DFT results

monoclinic ordered Hf$_{0.25}$Ti$_{0.75}$O$_2$ (P2) ((001)-plane biaxial strain: +2%) was studied in r²SCAN (remark: doubtful), where its elastic strain energy equals 8.770 meV atom⁻¹.

tetragonal InSr$_2$SbO$_6$ (P4/mmm) (lattice parameters set to Ba$_2$InSbO$_6$ values) was studied in r²SCAN, where its compression modulus equals 114 GPa.

Within r2SCAN0, trigonal Bi$_2$Mg$_2$Ca (P$\bar{3}$m1) (uniaxial [1$\bar{1}$00] strain of -1%) is found to have a calculated VBM–CBM gap of 2.0 eV.

rhombohedral Sb (R-3m) (+0.5% uniaxial strain along [11-20]) was studied in PET-MAD-S 1.6 (machine-learned potential), where its atomic volume equals 32 A^3/atom. Measurements on unstrained Sb (R-3m) find a volume of 29.99 Å³/atom (78 K, diffraction).

Within GGA-PBE, Li2TaNbO6 (R3) (+2% biaxial strain in the (0001) plane) is found to have an elastic strain energy of 5.091 meV atom⁻¹ and a mean in-plane stress σ$_∥$ (positive = tensile) of 3.969 GPa.

Within LAK, β-tridymite SiO$_2$ (P6$_3$/mmc) (uniaxial [11$\bar{2}$0] strain of -1.2%) (remark: doubtful) is found to have a harmonic mean of the directional hole effective masses of 1.472 m_e.

orthorhombic In$_7$Ir$_2$Fe (Fmm2) was studied in GGA-PBE, where its magnetization M equals 0.2 μ_B/atom.

rhombohedral Mo$_3$Hf$_2$C$_5$ (R$\bar{3}$m) was studied in PET-MAD-S 1.6 (machine-learned potential), where its atomic volume equals 11 A^3/atom.

Within GGA-PBE, hexagonal SiPb (P6$_3$/mmc) (remark: doubtful) is found to have an average Fermi velocity of 8.656 10⁵ m/s.

Within Stillinger-Weber (force field), 10H-ZnS (P63mc) (+1.6% biaxial strain in the (10-10) plane) is found to have an elastic strain energy of 2.882 meV atom⁻¹ and a mean in-plane stress σ$_∥$ (positive = tensile) of 1.437 GPa.

hexagonal In$_2$Sr (P6$_3$/mmc) (uniaxial [1$\bar{1}$00] strain of -2%) was studied in PW91, where its density of electronic states g(E) within roughly 0.2 eV on either side of the Fermi level equals 0.164 states/eV per atom.

Within PBE+U, NaFeRhF6 (P42nm) is found to have a formation energy per atom of -2.4 eV atom⁻¹.

ZrGeO4 (Cmmm) (at 3 GPa) was studied in PW91, where its calculated VBM–CBM gap equals 1.4 eV.

Within GGA-PBEsol, LiNO3 (R-3c, no. 167) (+1% strain along the [11-20] axis, no transverse cell relaxation) is found to have an average nearest-neighbor distance of 1.435 Å, a min. Li–1NN distance of 2.131 Å and a longest Li–neighbour distance in the first coordination sphere of 2.153 Å.

Within PET-MAD-S 1.6 (machine-learned potential), tetragonal ordered Zr$_{0.6}$Hf$_{0.4}$S$_2$ (I4/mmm) (under 1.5 GPa pressure) is found to have an atomic volume of 20 A^3/atom.

Within PBE+D3, Al5NP4 (Imm2) is found to have a harmonic mean of the directional hole effective masses of 0.427 m_e.